First-principles data

Calculations on hexagonal Ge2RhSi3Zr3 (#189) with r²SCAN yield a cell volume per atom of 16.7 Å^3/atom.
With r²SCAN, we obtain for monoclinic Fe2O7Sb2 (#12) (remark: not the ground state) a cell volume per atom of 14.0 Å^3/atom.
With PET-MAD-S 1.6 (machine-learned potential), we obtain for B4AlSb3As2 (Imm2) a cell volume per atom of 18.0 Å^3/atom.
Calculations on rock-salt SnTe (Fm-3m) with LDA yield a cell volume per atom of 30.3 Å^3/atom. Measurements on it find a volume of 31.55 Å³/atom (diffraction).
With rVV10, we obtain for Ge6SSeTe4 (P3m1) (-2% biaxial strain in the (0001) plane) a cell volume per atom of 26.9 Å^3/atom.
Calculations on triclinic Mg6S3Se2Te (#1) with GAM yield a cell volume per atom of 26.2 Å^3/atom.
With CHGNet 0.3.0 (machine-learned potential), we obtain for rock-salt thallous bromide (#225) a cell volume per atom of 39.1 Å^3/atom. Measurements on TlBr (Pm-3m) find a volume of 31.52 Å³/atom (diffraction).
With MACE-MPA-0+D3(BJ) (machine-learned potential), we obtain for triclinic AlAsIn3P2Sb (#1) a cell volume per atom of 26.8 Å^3/atom.
With LDA, we obtain for hexagonal NiPTi (#194) a cell volume per atom of 12.5 Å^3/atom.
Calculations on Ge2STe (Cm) with WC yield a cell volume per atom of 22.7 Å^3/atom.
With PBEsol, we obtain for tetragonal Ga2KNaSi2 (#99) a cell volume per atom of 22.9 Å^3/atom.
Calculations on VSe4 (P4/mcc) with SG4 yield a cell volume per atom of 20.2 Å^3/atom.